With HSE03, we obtain for CuAu-ordered Ga2PAs in P-4m2 a calculated minimum direct band gap of 1.802 eV. Experimentally, GaP0.5As0.5 (alloy, F-43m) has a smallest direct gap of 2.04 eV (polycrystal, 1e+17 carriers per cm³, 300 K, electroreflectance).
With DFT (r2SCAN), we obtain for Mo1 Se4 W1 in P-6m2, no. 187 ((0001) plane strained biaxially by +3%) a calculated minimum direct band gap of 1.150 eV. In experiments on unstrained Mo1 Se4 W1 (alloy, P63/mmc), the smallest direct gap is 1.6 eV (80 K, reflectance).